First-principles data

Formula  Symmetry  expt.  Theory  Remark  Result
tetragonal InGaAl2N4  I-4  -  LDA  doubtful  hole mass (harmonic mean over directions) 0.515 m_e
zinc-blende BP  F-43m  shear modulus 136 GPa, Young's modulus 362 GPa (polycrystal, nanoindentation), C11 315 GPa (zincblende), C12 83 GPa (single crystal, picosecond interferometry at room temperature)  GGA-PBE  -  hole mass (harmonic mean over directions) 0.282 m_e; shear modulus (Hill average) 162.2 GPa; Young's modulus (Hill average) 364.6 GPa; elastic constant C11 339.7 GPa; elastic constant C12 72.77 GPa